Simulation summary

At the PBE level, a 2D sheet of ZrPtS4 (ΔL/L0 = +2% along the in-plane direction orthogonal to a shortest lattice vector, other dimensions clamped) shows an electron affinity χ of 5.3 eV.

At the MACE-MPA-0 (machine-learned potential) level, Cu2ReMoO6 in R-3 shows a C44 of 68.19 GPa.

At the LDA level, GaAl3P3As in R3m (uniaxial ε_[0001] = +2.4%, ε⊥ = 0) shows a directionally averaged hole effective mass (harmonic mean) of 0.286 m0, an energy relative to the unstrained structure of 5.942 meV atom⁻¹ and a uniaxial stress σ (positive in tension) of 3.874 GPa.

According to r2SCAN, C54 TiSi2 in Fddd (-3% biaxial strain in the (010) plane) has a D(E) averaged from about 0.2 eV below to about 0.2 eV above EF of 0.326 states/eV per atom, an energy relative to the unstrained structure of 40.17 meV atom⁻¹ and an average in-plane stress (tensile positive) of -16.52 GPa.

According to RPBE, RuNiAg2 in P4/mmm has a D(E) averaged from about 0.2 eV below to about 0.2 eV above EF of 1.066 states/eV per atom, an average electron speed at the Fermi level of 2.866 10⁵ m/s, a spin polarization around the Fermi energy of -42.51 % and a highest spin moment of any atom of 1.457 Bohr magnetons.

At the PET-OMat-S (machine-learned potential) level, ilmenite-type manganese metagermanate ((0001)-plane biaxial strain: +1.6%) shows an average volume per atom of 11 Å³/atom. When unstrained MnGeO3 (Pbca) is measured, the volume is 12.07 Å³/atom (diffraction).

At the GW (G0W0@PBE) level, orthorhombic CaCl2 in Pnnm shows a calculated bandgap energy of 8.2 eV. As measured, it has a band gap of 10.5 eV (single crystal, XPS and quantum yield).

At the PBEsol level, CoSi (cobalt monosilicide) in P63/mmc shows a D(E) averaged from about 0.2 eV below to about 0.2 eV above EF of 0.848 states/eV per atom and an energy relative to the P213 phase of 782.8 meV atom⁻¹.

At the PBEsol level, MnSe2O6 in P21/c shows an average electron effective mass of 1.69 m0.

At the PBEsol level, orthorhombic indium monosulfide (+4.5% shear deformation between [100] and [001]) shows a lowest Γ-point phonon frequency excluding acoustic modes (imaginary reported as negative) of 39.41 cm^-1.

According to HSE06, InGaAl2Sb4 in P1 (ordered, space group P1, 54% unlike pairs) (remark: doubtful: it includes the strain energy of another functional's geometry) has an energy relative to the Cm ordering with 46% unlike pairs of 1.164 meV atom⁻¹.

According to PET-OMAD-S (machine-learned potential), Mg2Ge2N3Cl3 in R3 has a Voigt–Reuss–Hill shear modulus of 32.57 GPa, a modulus of elasticity (Hill average) of 85.83 GPa, a C11 of 214.7 GPa, a C12 of 79.32 GPa, a C13 of 33.14 GPa and a C33 of 82.63 GPa.

According to SCAN, ordered Hf0.5Ti0.5O2 in I-4m2 (biaxially strained by +1.5% in the (110) plane, cell otherwise fixed) has a calculated minimum vertical band gap of 2.870 eV.

At the PBEsol level, PbSi7C4Ge4 in P3m1 (under 7.5 GPa pressure) shows an a-axis lattice constant of 2.985 Å, a cell parameter along the c axis of 29.58 Å, a calculated density of 5.399 g cm⁻³, a mean nearest-neighbor separation of 2.080 Å, a shortest Pb nearest-neighbour distance of 2.977 Å and a maximum distance from Pb to its first-shell neighbors of 3.193 Å.

According to PBEsol, Hf2TaNbN4 in Pmm2 has a D(E) averaged from about 0.2 eV below to about 0.2 eV above EF of 0.292 states/eV per atom.

At the r2SCAN level, MoSiC2 in P3m1 (remark: doubtful) shows a D(E) averaged from about 0.2 eV below to about 0.2 eV above EF of 0.258 states/eV per atom.

According to PBEsol, BaSnO2S in P4/mmm (at 3 GPa) has an a-axis lattice constant of 4.192 Å, a cell parameter along the c axis of 4.903 Å, a calculated density of 6.170 g cm⁻³, a mean nearest-neighbor separation of 2.341 Å and an average distance from the Ba site to its 12 nearest neighbors of 3.138 Å.

According to RPBE, Ge2SbGaTe5 in P3m1 ((0001)-plane biaxial strain: +2.4%) has a calculated bandgap energy of 0.0 eV.

According to PBEsol, MnCoF4 in Cmmm has a total density of states (TDOS) at EF of 0.344 states/eV per atom, a spin polarization around the Fermi energy of 100 % and a highest spin moment of any atom of 4.479 Bohr magnetons.

At the GFN1-xTB (tight binding) level, NbMoS3Se in P3m1 (under 0.5 GPa pressure) (remark: doubtful: it relaxed to a cell whose proportions differ from the given one's by over 8%) shows an average volume per atom of 17 Å³/atom.

According to LAK, CuPdNiGa in F-43m (under 2.5 GPa pressure) has a calculated bandgap energy of 0.0 eV.

According to PET-MAD-S 1.6 (machine-learned potential), ordered CdS0.75Te0.25 in P3m1 (remark: without LO-TO splitting) has a highest-frequency Γ mode without LO–TO splitting of 291 cm^-1.

At the PBEsol level, GeZnSn2O6 in R3 shows a calculated density of 5.288 g cm⁻³, a mean nearest-neighbor separation of 1.984 Å, an a-axis lattice constant of 5.369 Å, a cell parameter along the c axis of 17.79 Å and an average distance from the Ge site to its 6 nearest neighbors of 2.624 Å.

At the PBE level, Mn8Fe7Ni in Pm-3m shows a highest spin moment of any atom of 2.170 Bohr magnetons.

According to PBE0@PBE, Ga2AlN3 in P3m1 has a calculated bandgap energy of 4.3 eV. In the lab, Ga2AlN3 (alloy, P63mc) shows a band gap of 4.09 eV (film, photoluminescence peak).

At the r2SCAN level, InAl3N4 in Cm (-1.5% uniaxial strain along [010]) shows an average electron effective mass of 0.26 m0.

At the MACE-MPA-0 (machine-learned potential) level, La2Mn3Ir3Ge4 in P2/m ((001)-plane biaxial strain: -1.5%) shows an average volume per atom of 17 Å³/atom.

According to HSEsol, MnSe in R-3m (-2% biaxial strain in the (11-20) plane) has a highest spin moment of any atom of 4.346 Bohr magnetons.

At the r2SCAN+rVV10 level, Laves phase RbBi2 shows an average volume per atom of 37 Å³/atom.

At the SevenNet-0 (machine-learned potential) level, ErAs (erbium arsenide) in F-43m shows a formation energy of -1.1 eV per atom. Experimentally, ErAs (NaCl structure, Fm-3m) has a formation enthalpy of -75.6 kcal/mol.

At the PBEsol level, Cd3ZnSe4 in Pm (+0.8% uniaxial strain along [100]) shows an average volume per atom of 27 Å³/atom.

At the SevenNet-l3i5 (machine-learned potential) level, CoPd3Ni2 in C2/m (-4.5% uniaxial strain along [001], other dimensions held) shows an energy relative to the unstrained structure of 25.11 meV atom⁻¹ and a uniaxial stress σ (positive in tension) of -13.96 GPa.